First-principles data

r2SCAN+rVV10 predicts that cubic VW7 [Im-3m, #229] has a D_calc of 17.93 g cm⁻³, an E_compound − E_competing phases of -2 meV/atom, a cohesive energy per atom of 8.02 eV/atom and a total DOS at the Fermi energy of 0.38 per eV per atom. r2SCAN+rVV10 gives tetragonal LiAgBeSiTe4 [I-4, #82] a D_calc of 5.05 g cm⁻³, an E_compound − E_competing phases of 7 meV/atom and a cohesive energy per atom of 3.32 eV/atom. r²SCAN predicts that trigonal Zn6Mn5Ge3N14 [P3, #143] has a compression modulus of 162 GPa. r2SCAN+U predicts that orthorhombic BaPb3Fe2Nb2O12 [Aem2, #39] has a compression modulus of 124 GPa. r²SCAN predicts that monoclinic ordered LuI2.5Cl0.5 [C2, #5] has a ΔH_f of -1.71 eV/atom. revTPSS predicts that tetragonal MnFeCoGe [P4_2/mmc, #131] has a maximum local magnetic moment of 2.62 μB, a magnetization of 1.05 T, an absolute DOS spin polarization at E_F of 93 % and a ferromagnetic stabilization energy relative to the lowest competing magnetic order of 91 meV per magnetic atom. In experiments on MnFeCoGe (F-43m), the saturation moment per atom is 1.05 μB (polycrystal, 3 K, vibrating sample magnetometry). r²SCAN gives tetragonal La4Nb4W5O27 [P4/mmm, #123] (wavelength: 633, thickness: 10) a minimum plasma energy over polarizations of 2.39 eV, a ratio of the second-largest to the largest principal plasma energy of 0.53, an optical transmission window width above the lowest-energy plasmon of 1.96 eV, a R at 633 nm of 28 %, a localised surface plasmon Q factor (−ε_1/ε_2) for 633 nm light of 0.16 and a L* colour parameter of 48. r²SCAN gives monoclinic Cr3Al2Ge4 [C2, #5] a maximum local magnetic moment of 1.97 μB, a magnetization of 0.00 T, an absolute DOS spin polarization at E_F of 0.00 % and a ferromagnetic stabilization energy relative to the lowest competing magnetic order of -50 meV per magnetic atom. HSE06 gives orthorhombic Zr2Nb2MoN6 [Cmcm, #63] a calculated energy gap of 0.46 eV. Boltzmann equation in PET-MAD, on a structure that the potential relaxed and DFT didn't gives Hf2ZrO3 [P-62m] (temperature: 300) (remark: without scattering by electrons) a mean lattice thermal conductivity κ_L at 300 K (BTE, machine learning potential) of 27.23 W m-1 K-1, a lattice thermal conductivity along the most conductive direction at 300 K from the Boltzmann transport equation with a machine-learned potential of 28.16 W m-1 K-1, a MLIP-BTE phonon thermal conductivity at 300 K, minimised over all directions of 25.35 W m-1 K-1, a MLIP-based Boltzmann-transport lattice thermal conductivity anisotropy (highest/lowest direction) at 300 K of 1.11, a directionally averaged lattice thermal conductivity κ_L of the isotopically pure crystal at 300 K from the phonon BTE with an ML potential of 28.62 W m-1 K-1 and a κ_L along a at 300 K (MLIP, BTE) of 28.16 W m-1 K-1. an optimally tuned hybrid with spin-orbit coupling gives triclinic NaW2SbO8 [P1, #1] a calculated energy gap of 4.40 eV. r2SCAN+rVV10 predicts that orthorhombic potassium ditelluride [Pbam, #55] has a calculated Kane energy E_P of the lowest direct interband transition of 0.00 eV. PBE0 predicts that rhombohedral SrCd3O4 [R-3c, #167] has a calculated minimum direct band gap of 1.69 eV, a D_calc of 7.25 g cm⁻³ and an E_compound − E_competing phases of 41 meV/atom. r²SCAN predicts that orthorhombic ScAlTiO5 [Pnma, #62] has an electronic dielectric constant of 4.12, a lowest optical phonon frequency ω_opt(Γ) of 96 cm⁻¹ and a top of the phonon spectrum at Γ with the LO–TO correction applied of 949 cm⁻¹. r²SCAN predicts that monoclinic Si2O(BO3)2 [C2, #5] has a net magnetic moment μ of 0.00 μB per atom. r²SCAN predicts that hexagonal Nb7Si2N10 [P6_3/mmc, #194] has an average volume per atom of 10.8 Å3/atom.